How well do first-principles methods describe Cu5Sn2S7 (C2)?

Volume: calculated: CHGNet 0.3.0 (machine-learned potential) 19.94 Å³/atom; GGA-PBE 20.1 Å³/atom; r²SCAN 19.52 Å³/atom; WC 19.4 Å³/atom; GGA-PBEsol 19.2 Å³/atom | lab: 19.59 Å³/atom (293 K, diffraction)